DFT results

rev-vdW-DF2 gives Pb3O4 (space group Pbam) (+1% uniaxial strain along [100]) a calculated bandgap of 1.24 eV. Measurements on unstrained Pb3O4 (red lead, P42/mbc) find a band gap of 2.14 eV.
GGA-PBEsol predicts that Ca2W2N5 (space group C2/m) has a volume of 14.4 Å³/atom.
DFT-LDA gives NaCu2VS4 (space group P-42m) (-1.2% uniaxial strain parallel to [110]) (remark: doubtful) a hole conductivity effective mass (directional harmonic mean) of 0.791 m_0.
PET-OMat-S (machine-learned potential) gives Lu2CoCuO6 (space group R-3) an elastic stiffness c44 of 25.13 GPa, an isotropic Poisson ratio (VRH) of 0.366, an aggregate compressional wave velocity V_P of 4.347 km s⁻¹, a v_t (polycrystal) of 1.999 km s⁻¹ and an elastic Debye temperature θ_D of 304.4 K.
r²SCAN+D3(BJ) gives WMo3S2Se6 (space group P-6m2) a calculated bandgap of 0.52 eV.
r2SCAN meta-GGA predicts that KCuF6 (space group R-3) has a bulk modulus of 22 GPa.
DFT-LDA gives L12 Au3Cu (+2% biaxial strain in (110), no Poisson relaxation) a calculated bandgap of 0.00 eV. Experimentally, unstrained Au3Cu (ordered L1_2, Pm-3m) has a band gap of 0 eV (metallic, no gap).
r²SCAN+SOC predicts that Ti3TaC3 (space group Cmcm) (+1.6% biaxial strain in the (010) plane) has a density of states within about 0.4 eV of the Fermi energy of 0.365 states/eV per atom.
optB88-vdW predicts that HfSnS2Se2 (space group Cm) has a volume of 25.0 Å³/atom.
B3LYP gives MgCdHg2Te4 (space group I-42m) a volume of 36.9 Å³/atom.
mBJ gives CsRbNiH4 (space group I-4m2) (remark: doubtful) a CBM effective mass of 0.94 m_0.
RPA@r²SCAN gives zinc-blende NbN (space group F-43m) (at 1.5 GPa) an enthalpy with the P63/mmc phase taken as zero of 384.5 meV atom⁻¹.
r²SCAN+rVV10 predicts that RbKAg2Te2 (space group P-3m1) has a calculated minimum direct band gap of 0.827 eV.
rev-vdW-DF2 gives zirconium trisulfide (ZrS3) (space group P2_1/m) (shear strain of +4.5% between the [001] and [010] directions) a hole conductivity effective mass (directional harmonic mean) of 0.720 m_0, a strain-induced change in total energy of 2.608 meV atom⁻¹ and a shear stress τ of 0.873 GPa. Experimentally, unstrained ZrS3 (P21/m) has a hole mass of 0.87 m_e (along b, nano-ARPES).
HSE06 hybrid DFT predicts that CdGa4Sb4Se (space group Cm) has a mean bond length between the Sb site and its 4 nearest neighbours of 2.663 Å.
HSE06 hybrid DFT gives TiCo4Al5 (space group P4/mmm) a density of states within about 0.2 eV of the Fermi energy of 0.189 states/eV per atom.
HSE06 hybrid DFT gives Ca2MnS3 (space group P-3m1) (remark: not the ground state) a calculated bandgap of 2.31 eV.
rev-vdW-DF2 predicts that Li2MoTe4 (space group I-42m) has a volume of 32.0 Å³/atom.
GGA-PBEsol gives Y4SSe5 (space group C2/m) (on the lattice of Sc4SSe5) a density of states within about 0.2 eV of the Fermi energy of 0.192 states/eV per atom.
GGA-PBEsol predicts that Ba2MgHgAs4 (space group I-4m2) has an enthalpy of formation of -0.71 eV per atom.
DFT-LDA gives wurtzite manganese telluride ((10-10) biaxial strain, ε = +1%) (remark: not the ground state) a calculated bandgap of 0.00 eV. Measurements on MnTe (P63mc) find a band gap of 2.4 eV (film, UV-Vis absorption).
SCAN gives Mg2TiO4 (space group P-3m1) (on the lattice of Mg2SiO4) a CBM effective mass of 0.85 m_0.
DFT-LDA predicts that Ir2Ga2Sn (space group P-3m1) has a calculated bandgap of 0.00 eV.
GGA-PBEsol predicts that PdNi6Au3Sn2 (space group P-3m1) has an enthalpy of formation of -0.10 eV per atom.